Formula & Space group & System & Method & Remark & Result & expt. \\
\hline
Pt$_4$Ag$_5$ & I4/mmm, #139 & - & r²SCAN & - & mass per unit volume 15.01 g/cm3; E$_{compound}$ − E$_{competing}$ phases 96 meV atom⁻¹; E$_{coh}$ 4.10 eV atom⁻¹; electronic density of states at the Fermi level N(E$_F$) 0.66 per eV per atom & - \\
Cd$_2$TeSe & I-42d, #122 & - & r2SCAN+rVV10 & - & modulus of elasticity in shear 14 GPa; Young's modulus 38 GPa & - \\
Sc5Zr4N10 & C2/m & - & r²SCAN & - & bulk modulus B 216 GPa & - \\
Ba$_{16}$Mn$_7$CrO$_{32}$ & C2/m, #12 & - & r2SCANh & - & mass per unit volume 6.43 g/cm3; E$_{compound}$ − E$_{competing}$ phases 38 meV atom⁻¹ & - \\
Mg2Ga2SeS4 & P3m1 & - & r2SCAN+rVV10 & - & magnetic moment per atom 0.00 μB/atom & - \\
GeSiTe$_3$ & P-31m, #162 & - & r2SCAN+D4 & - & atomic volume 29.3 A^3/atom & - \\
Hf3Se5 & P31m & - & r2SCAN+D4 & the magnetic order is undecided & magnetic moment per atom 0.14 μB/atom & - \\
Ca$_3$Zr$_2$O$_7$ & Cmc2$_1$, #36 & - & r2SCAN+rVV10 & - & bulk modulus B 147 GPa & - \\
Ga$_2$Si$_2$O$_7$ & C2/m, #12 & neutral missing oxygen atom & r²SCAN & - & net moment change per monovacancy (ΔM$_{vac}$) 0.00 Bohr magnetons & - \\
Ti$_4$BN$_2$ & Cmcm, #63 & - & r²SCAN & - & formation energy per atom -1.41 eV atom⁻¹ & - \\
Mg$_6$Ni & Cmcm, #63 & (110) facet & the study of adsorption in HSE06 (starting from r2SCAN's structures) & - & ΔE_Cl* (HSE06) -1.99 eV; energy of adsorption of OH from the Heyd–Scuseria–Ernzerhof (HSE06) functional -1.67 eV; atomic chlorine adsorption energy minus OH adsorption energy with the HSE06 hybrid functional -0.318 eV & - \\
monoclinic Gd$_2$SiO$_5$ & - & - & r2SCAN+rVV10 & - & modulus of elasticity in shear 64 GPa; Young's modulus 167 GPa & - \\
Sc4SeS2 & Cmcm & - & r²SCAN & - & atomic volume 19.2 A^3/atom & - \\
Ag2AuBr6 & P21/c & - & r²SCAN & - & formation energy per atom -0.31 eV atom⁻¹ & - \\
WZn$_7$Ge$_8$As$_{12}$P$_4$ & P1, #1 & - & r²SCAN & - & formation energy per atom -0.15 eV atom⁻¹ & - \\
Tm$_3$Ru$_2$Cd & P4/mmm, #123 & neutral missing thulium atom, Tm-rich growth conditions & r²SCAN & - & E$_{form}$ 3.43 eV & - \\
Ca$_3$VN$_3$ & Cmcm, #63 & start: HSE06 & GW (G0W0@HSE06) & - & calculated energy gap 2.07 eV & - \\
Pb3As2Te2S4 & R-3m & - & r2SCAN+rVV10 & - & modulus of elasticity in shear 25 GPa; Young's modulus 64 GPa & - \\
BaFe$_2$Si$_2$ & I4/mmm, #139 & - & r²SCAN & - & calculated energy gap 0.00 eV & - \\
Pb$_{15}$CdZr$_{16}$O$_{48}$ & Imm2, #44 & - & HSE & - & calculated energy gap 3.98 eV & - \\
MoNiP$_2$ & P6$_3$/mmc, #194 & interstitial helium atom & r²SCAN & in a cell of 24 atoms & binding energy of a single interstitial He atom -3.64 eV; excess volume of the cell with one added He atom over the pristine cell 7.0 Å^3 & - \\
Ca$_4$GdO(BO$_3$)$_3$ & Cm, #8 & - & HSE & - & atomic volume 12.6 A^3/atom & volume = 12.49 Å³/atom (diffraction) \\
tilasite (CaMg(AsO$_4$)F) & - & - & r2SCAN+U, scaled to measurement & - & Mn²⁺ emission energy (r2SCAN+U) 1.83 eV & - \\
Ba3CaRu2O9 & P63/mmc & - & r²SCAN & - & magnetic moment per atom 0.00 μB/atom & - \\